Compound; Space group; Case; Functional; Remark; Result; experiment
lautite (CuAsS); -; -; MACE-MPA-0 (machine-learned potential); -; formation energy per atom -0.18 eV/atom; formation enthalpy = -64.3 kJ/mol (at 298 K, by electromotive force measurements)
Bi₂FeAlO₆; R3, no. 146; +3% biaxial strain in the (0001) plane; vdW-DF-cx; not the ground state; maximum local spin moment 3.945 μB; -
VPt2Se4Te2; P-3m1; -; MS2; -; theoretical E_gap 0.00 eV; -
Lu₂ScAlO₆; P4/mmm, no. 123; -; PW91; -; orientationally averaged effective hole mass (harmonic average) 0.856 mₑ; -
Ga₃AlAsSb₃; R3m, no. 160; -1.5% biaxial strain in the (0001) plane; PBEsol; -; cell volume per atom 26.5 A^3/atom; -
Tl₂AuNiSn₂; Pna2₁, no. 33; -; PBE; -; cell volume per atom 24.3 A^3/atom; -
Sc3AlN4; Cmmm; -; PBE; -; theoretical E_gap 0.29 eV; -
CoCuO₄; Amm2, no. 38; -; rev-vdW-DF2; -; DOS within ~0.2 eV of EF 0.732 states/eV per atom; -
phenacite-type Ge₃N₄; -; -; LDA; -; orientationally averaged effective hole mass (harmonic average) 5.284 mₑ; -
δ′-NbN; P63/mmc; started as NiAs type; WC; doubtful: it includes the strain energy of another functional's geometry; formation energy per atom -1.40 eV/atom; NbN (hexagonal): formation enthalpy = -55.9 kcal/mol (298 K)
Sr2HfMnO6; P4/mmm; -3% uniaxial strain along [001]; TPSS; not the ground state; maximum local spin moment 2.458 μB; -
MgLaTiO₄; I4mm, no. 107; -; SevenNet-0 (machine-learned potential); -; cell volume per atom 13.0 A^3/atom; -
zinc-blende SiGe; -; +3.6% biaxial strain in the (110) plane; Tersoff (force field); -; "total energy per atom referenced to zero strain 30.37 meV per atom; direction-averaged in-plane stress σip (positive for tension) 5.994 GPa"; -
ZrNbN₂; P4/mmm, no. 123; -; SevenNet-l3i5 (machine-learned potential); without LO-TO splitting; highest-frequency Γ mode without LO–TO splitting 479 cm^-1; -
rock-salt NiO; -; +2.4% biaxial strain in the (001) plane; LDA (VWN); "not the ground state; doubtful"; magnetization M 0.00 μB per atom; -
Mg2CaHgO4; R3m; at 15 GPa; r2SCAN+D3(BJ); doubtful; orientationally averaged effective hole mass (harmonic average) 2.035 mₑ; -